Simulation summary

Calculations on Zn₂CaN₂ (P3̄m1, trigonal) with vdW-DF3-opt2 yield a lattice constant a of 3.441 Å and a lattice constant c of 5.972 Å. Experiment gives it a = 3.464, c = 6.01 Å (powder X-ray diffraction). Calculations on fcc gold with RPBE yield a bulk modulus of 121 GPa. As measured, it has a bulk modulus of 180 GPa (fcc). With r2SCAN+D4, we obtain for CdCeCsSe₃ (Cmcm, orthorhombic) a formation energy of -1.62 eV/atom. With B3LYP, we obtain for rocksalt lanthanum monosulfide an isotropic shear modulus of 38.0 GPa, an isotropic Young's modulus of 98.2 GPa, an isotropic Poisson's ratio of 0.292, an elastic constant C11 of 176 GPa, an elastic constant C12 of 29.8 GPa and an elastic constant C13 of 29.8 GPa. Calculations on potassium hydroxide (KOH) (P2₁/c, monoclinic) with MS2 yield a volume of 13.8 Å³/atom. When it is measured, the volume is 14.04 Å³/atom (diffraction). Calculations on cubanite (CuFe2S3) (Pnma) with revTPSS yield a volume of 17.8 Å³/atom. In the lab, CuFe2S3 (Pnma) shows a volume of 18.68 Å³/atom (diffraction). With rVV10, we obtain for pyrite-type OsS2 (Pa-3) a lattice constant a of 5.734 Å. Measurements on it find a = 5.619 Å (pyrite). Calculations on cubic strontium titanate with LAK yield an isotropic shear modulus of 120 GPa, an isotropic Young's modulus of 297 GPa, an isotropic Poisson's ratio of 0.235, an elastic constant C11 of 341 GPa, an elastic constant C12 of 110 GPa and an elastic constant C13 of 110 GPa. Measurements on it find a shear modulus of 117 GPa (cubic perovskite), a Young's modulus of 285 GPa, a Poisson's ratio of 0.232 (bulk), a C11 of 311.6 GPa (cubic perovskite, single crystal, 295 K, resonant ultrasound spectroscopy) and a C12 of 103 GPa (cubic perovskite). Calculations on Sc₂Cu₂Sr₃O₅S₂ (I4/mmm, tetragonal) with DFT-PBE yield a volume of 15.6 Å³/atom. Measurements on Sc2Cu2Sr3O5S2 (I4/mmm) find a volume of 15.42 Å³/atom (diffraction). Calculations on tetragonal lead titanate (P4mm, tetragonal) with vdW-DF2 (remark: it relaxed far from the starting structure) yield a volume of 14.9 Å³/atom. Experimentally, it has a volume of 12.66 Å³/atom (90 K, diffraction). Calculations on D022 vanadium trialuminide with PBE0 yield a magnetic moment of 0.00 μB/atom. Calculations on thortveitite-type manganese pyrophosphate (C2/m, monoclinic) with r2SCAN+D3 (remark: D3 may have made this false) yield a volume of 11.3 Å³/atom. In experiments on it, the volume is 11.45 Å³/atom (diffraction).